Simulation summary

LiGaTe2 (lithium gallium telluride) (space group R3m, no. 160), titanium substitutional on gallium (Ti_Ga), 1 out of 7; DFT (PBEsol); cell length a 4.347 Å; lattice parameter c 21.42 Å; avg. dopant–NN distance (4 neighbors) 2.659 Å; per-atom volume change ΔV/V0 0.338 %
C49 TiSi2 (space group Cmcm); PW91 (remark: doubtful: it includes the strain energy of another functional's geometry); ΔHf -0.51 eV/atom; vs experimental value: TiSi2 (Fddd): formation enthalpy -170.9 kJ/mol (powder, high-temperature calorimetry)
zinc-blende BP (space group F-43m, no. 216); PET-OMAD-S (machine-learned potential); volume 11.5 Å3/atom; vs experimental value: volume 11.68 Å³/atom (diffraction)
NbWS4 (niobium tungsten sulfide) (space group Cm, no. 8), ultrathin sheet, layer count 2; DFT (LDA); WF 6.22 eV
TaTiC2 (space group P4/mmm), (110) surface, 4.4 Å film; DFT (PBEsol); mean distance to the closest neighbouring atom 2.135 Å; separation of the film's two opposite outermost atomic planes 2.264 Å; minimum nearest-neighbour distance 2.125 Å
Ga3AlAs4 (gallium aluminum arsenide) (space group Cm, no. 8), lead substitutional on gallium (Pb_Ga) (site 1 of 3), 1 out of 12; DFT (PBE); theoretical occupied-unoccupied gap 0.000 eV
Ga2CS (space group R3m, no. 160); hybrid DFT (HSE06); theoretical min. direct gap 2.097 eV
SrIn2P2 (space group P63/mmc), (11-20) surface, 8.2 Å film; DFT (PBE); ionization energy 3.32 eV
MgZn2O3 (space group Imm2), Mn substituting for Zn, 25% Mn; SCAN; net μ_spin per cell 5 μB; maximum site-projected spin moment 4.416 μB
intermetallic AgAl4 (space group P-6m2, no. 187), silicon substitutional on aluminum (Si_Al) (site 3 of 5), 1 out of 32; DFT (PBEsol); mean density of states in a window of roughly ±0.4 eV centred on EF 0.377 states/eV per atom
Hf (space group Fm-3m, no. 225), neutral hafnium vacancy (V_Hf), 27-atom simulation cell, with respect to the elemental phases; PET-OMat-S (machine-learned potential); E_form 1.52 eV; vs experimental value: Hf (α (hcp), P63/mmc): vacancy formation energy 2.45 eV
(11-20)-oriented Ni2AsI surface (space group P-6m2, no. 187), slab thickness = 5.6 Å; DFT (PBE); E_surf 0.27 J m⁻²
In3GaTe2Se2 (space group Cm, no. 8); PET-OMat-S+D3(BJ) (machine-learned potential); volume 31.1 Å3/atom
SnC (space group R3m), neutral Sn vacancy (site 4 of 4), 32-atom cell, C-rich; PET-OMat-S (machine-learned potential); E_form 5.84 eV
(100)-oriented orthorhombic Bi2Se3 surface (space group Pnma, no. 62), slab thickness = 5.8 Å; HSE06@PBE; theoretical electronic band gap 1.57 eV; vs experimental value: bulk Bi2Se3 (tetradymite, R-3m): band gap 0.27 eV (298 K)
CdZnSe2 (cadmium zinc selenide) (space group P-4m2, no. 115); DFT (PBEsol); cell length a 4.127 Å; lattice parameter c 5.924 Å
(11-20)-oriented delafossite PtCoO2 surface, slab thickness = 4.2 Å; PBE+U; mean density of states in a window of roughly ±0.2 eV centred on EF 0.522 states/eV per atom
InAlO3 (indium aluminum oxide) (space group P63/mmc, no. 194), neutral indium vacancy (V_In), 30-atom supercell; DFT (PBEsol); mean outward relaxation of the nearest neighbours around the defect 0.229 Å; displacement d_max of the most displaced host atom 0.231 Å
wurtzite AlAs (space group P63mc), (11-20) surface, 8.1 Å film; PBE0@PBE; electron affinity χ 3.21 eV; vs experimental value: AlAs (zincblende, F-43m): electron affinity 3.5 eV (298 K)
BeZnO2 (beryllium zinc oxide) (space group P3m1, no. 156), (11-20) surface, slab thickness = 5.9 Å; hybrid DFT (HSE06); ionization energy 7.30 eV
YGaAl2N4 (yttrium gallium aluminum nitride) (space group C2/m, no. 12), (010) surface, slab thickness = 6.1 Å; hybrid DFT (HSE06) (remark: doubtful: the cells may differ in a second way, such as a distortion that only some of them made, so their differences needn't come from the stated change); ionization energy 4.40 eV
Ir4ZnAlB4 (iridium zinc aluminum boride) (space group C2/m, no. 12); PW91; mean density of states in a window of roughly ±0.4 eV centred on EF 0.229 states/eV per atom
SnSi2 (tin silicide) (space group I-4m2, no. 119), (100) surface, 4.1 Å slab, dangling bonds saturated with H; PBE0@PBE; electron affinity χ 2.76 eV
LaYNb2O8 (space group C2), neutral La interstitial, 24-atom cell; DFT (PBE); displacement d_max of the most displaced host atom 0.513 Å